Calculated properties

Ni2 O7 Tl2 in No. 5 / r2SCAN+U / mean atomic volume 15.0 A^3/atom
Gd8Sc8W7TeO48 in P1 / r2SCAN meta-GGA / mean atomic volume 12.3 A^3/atom
hafnium titanate in No. 19 / r2SCAN meta-GGA / mean atomic volume 11.9 A^3/atom
Sc7S8 in Fm-3m / r2SCAN meta-GGA / mean atomic volume 18.7 A^3/atom
Au5 Cs2 In8 in No. 166 / r2SCAN meta-GGA / mean atomic volume 29.3 A^3/atom
Al1 Cu3 Ga3 in No. 164 / r2SCAN meta-GGA / mean atomic volume 15.1 A^3/atom
C2 Nb1 Ta1 in No. 123 / r2SCAN meta-GGA / mean atomic volume 11.2 A^3/atom
S4 Sn5 Te1 in No. 36 / HSEsol / mean atomic volume 25.4 A^3/atom
Mo4 O15 Y2 in No. 14 / r2SCAN meta-GGA / mean atomic volume 15.9 A^3/atom; vs experiment: volume = 15.79 Å³/atom (293 K, diffraction)
DySb2AsSe5S in P21/m / r2SCAN+rVV10 / mean atomic volume 25.8 A^3/atom
Mn1 Na1 Te2 in No. 7 / r2SCAN meta-GGA / mean atomic volume 30.9 A^3/atom
Ag1 In4 Zn1 in No. 125 / r2SCAN meta-GGA / mean atomic volume 22.1 A^3/atom
Zn(IO3)2 in P21 / r2SCAN+rVV10 / mean atomic volume 14.2 A^3/atom
Ga4 O12 Zr3 in No. 12 / r2SCAN meta-GGA / mean atomic volume 12.3 A^3/atom
InC3Br in R-3m / rev-vdW-DF2 / mean atomic volume 21.5 A^3/atom
Mo2O5 in C2/c / r2SCAN+U / mean atomic volume 11.6 A^3/atom
O24 Te7 U1 in No. 148 / r2SCAN meta-GGA / mean atomic volume 12.0 A^3/atom
Ge3 V5 in No. 193 / r2SCAN meta-GGA / mean atomic volume 14.3 A^3/atom; vs experiment: volume = 14.23 Å³/atom (diffraction)
La3Ga5HfO14 in P321 / r2SCAN meta-GGA / mean atomic volume 13.4 A^3/atom
Ir2 Mn1 Se4 in No. 227 / r2SCAN meta-GGA / mean atomic volume 21.1 A^3/atom
Cl1 N3 Na2 in No. 166 / r2SCAN+rVV10 / mean atomic volume 16.9 A^3/atom
Cd5 Cs4 Cu2 S8 in No. 50 / r2SCAN meta-GGA / mean atomic volume 28.5 A^3/atom
Ni1 Pb2 Pt1 in No. 164 / r2SCAN meta-GGA / mean atomic volume 20.5 A^3/atom
AlW3O8 in P-1 / r2SCAN+U / mean atomic volume 10.7 A^3/atom
N1 Na1 Sn1 in No. 186 / r2SCAN+rVV10 / mean atomic volume 17.4 A^3/atom; vs experiment: volume = 17.44 Å³/atom (220 K, diffraction)
W4Re3CN2 in P3m1 / r2SCAN meta-GGA / mean atomic volume 12.2 A^3/atom
Cu1 F1 Na1 Se1 in No. 129 / r2SCAN+rVV10 / mean atomic volume 17.0 A^3/atom
V2O5 in P42/mbc / r2SCAN+U / mean atomic volume 14.7 A^3/atom; vs experiment: V2O5 (Pmmn): volume = 12.91 Å³/atom (diffraction)
Pd3 Se4 Tl2 in No. 14 / HSE06 hybrid DFT / mean atomic volume 23.2 A^3/atom
F5 K2 Ni1 in No. 123 / r2SCAN+U / mean atomic volume 16.1 A^3/atom
C3 F1 in No. 166 / rev-vdW-DF2 / mean atomic volume 6.9 A^3/atom
aluminium orthovanadate in No. 35 / r2SCAN+U / mean atomic volume 9.4 A^3/atom